DFT results

Calculations on hafnium incorporated on the titanium sublattice in Ti$_3$AlC (space group #221) (1 in 24) with GGA-PBEsol yield a density of states within about 0.4 eV of the Fermi energy of 0.642 states/eV per atom.
With GGA-PBEsol, we obtain for the (100) surface of PdPtGeSi (space group Pmn21) (7.1 Å film) a density of states within about 0.2 eV of the Fermi energy of 0.390 states/eV per atom.
In experiments on GdZn (Pm-3m), the volume is 23.68 Å³/atom (diffraction). With GGA-PBE, we obtain for CsCl-type GdZn a volume per atom of 23 A^3/atom.
Calculations on a (11$\bar{2}$0) slab of SrHfCO (space group #160) (3.4 Å film) with GGA-PBE yield a specific surface energy of 1.0 J/m².